First-principles data

PET-OMAD-S+D3(BJ) (machine-learned potential) run on ZrO2 (P42/nmc), +3% shear strain between [100] and [001] finished: average lattice thermal conductivity at 300 K = 6.824 W/mK, κ_lat ⊥ c at 300 K = 7.521 W/mK, c-axis phonon thermal conductivity κ_ph at T = 300 K = 5.430 W/mK, average lattice thermal conductivity of the isotopically pure crystal at 300 K = 6.859 W/mK; vs measured: unstrained ZrO2 (P42/nmc): thermal conductivity 2.3 W/(m K) (TZP ceramic); unstrained ZrO2 (tetragonal, P42/nmc): thermal conductivity 2.5 W/(m K) (ceramic, 293 K, Y2O3-stabilised (Y-TZP))
DFT-r2SCAN run on rock-salt SrO (#225) finished: average lattice thermal conductivity at 300 K = 14.14 W/mK, average lattice thermal conductivity of the isotopically pure crystal at 300 K = 14.19 W/mK; vs measured: thermal conductivity 0.12 W/(cm K) (rocksalt, 298 K)
DFT-PBEsol run on HfTiZr2O8 (#21) (remark: doubtful: two programs disagree under PBEsol) finished: average lattice thermal conductivity at 300 K = 5.746 W/mK, average lattice thermal conductivity of the isotopically pure crystal at 300 K = 5.763 W/mK
PET-OMat-S (machine-learned potential) run on Al2InP3 (#119), +1% uniaxial strain parallel to [001] finished: average lattice thermal conductivity at 300 K = 29.64 W/mK, κ_lat ⊥ c at 300 K = 34.91 W/mK, average lattice thermal conductivity of the isotopically pure crystal at 300 K = 29.70 W/mK
PET-OMAD-S (machine-learned potential) run on LiNbO3-type ZnGeO3 (#161) finished: average lattice thermal conductivity at 300 K = 9.135 W/mK, κ_lat ⊥ c at 300 K = 8.924 W/mK, c-axis phonon thermal conductivity κ_ph at T = 300 K = 9.556 W/mK, average lattice thermal conductivity of the isotopically pure crystal at 300 K = 9.298 W/mK
PET-OMAD-S (machine-learned potential) run on Cd2SrO3 (#164) finished: average lattice thermal conductivity at 300 K = 3.869 W/mK, κ_lat ⊥ c at 300 K = 3.958 W/mK, c-axis phonon thermal conductivity κ_ph at T = 300 K = 3.690 W/mK, average lattice thermal conductivity of the isotopically pure crystal at 300 K = 3.890 W/mK
DFT-r2SCAN run on CaLi4P2 (#166) finished: average lattice thermal conductivity at 300 K = 3.632 W/mK, κ_lat ⊥ c at 300 K = 4.020 W/mK, c-axis phonon thermal conductivity κ_ph at T = 300 K = 2.856 W/mK, average lattice thermal conductivity of the isotopically pure crystal at 300 K = 3.676 W/mK
PET-OMat-S+D3(BJ) (machine-learned potential) run on In4P3As (#215) finished: average lattice thermal conductivity at 300 K = 37.84 W/mK, average lattice thermal conductivity of the isotopically pure crystal at 300 K = 38.01 W/mK
PET-MAD-S 1.6+D3(BJ) (machine-learned potential) run on PtS2 (#186) finished: average lattice thermal conductivity at 300 K = 130.1 W/mK, κ_lat ⊥ c at 300 K = 192.4 W/mK, c-axis phonon thermal conductivity κ_ph at T = 300 K = 5.653 W/mK, average lattice thermal conductivity of the isotopically pure crystal at 300 K = 139.2 W/mK; vs measured: PtS2 (P-3m1): thermal conductivity 85.6 W/(m K) (film, 4 nm, in the basal plane, 295 K, optothermal Raman)
DFT-PBEsol run on alpha-GeTe, under 1.5 GPa pressure (remark: doubtful) finished: average lattice thermal conductivity at 300 K = 5.286 W/mK, κ_lat ⊥ c at 300 K = 5.486 W/mK, average lattice thermal conductivity of the isotopically pure crystal at 300 K = 5.406 W/mK; vs measured: GeTe (R3m) at ambient pressure: thermal conductivity 1.75 W/(m K) (polycrystal, 295 K, less the electrons' part, laser flash), thermal conductivity 8 W/(m K) (300 K)
DFT-r2SCAN run on zinc-blende SnSi finished: average lattice thermal conductivity at 300 K = 81.88 W/mK, average lattice thermal conductivity of the isotopically pure crystal at 300 K = 107.3 W/mK
DFT-PBEsol run on VAlO4 (#63) finished: average lattice thermal conductivity at 300 K = 20.66 W/mK, average lattice thermal conductivity of the isotopically pure crystal at 300 K = 20.69 W/mK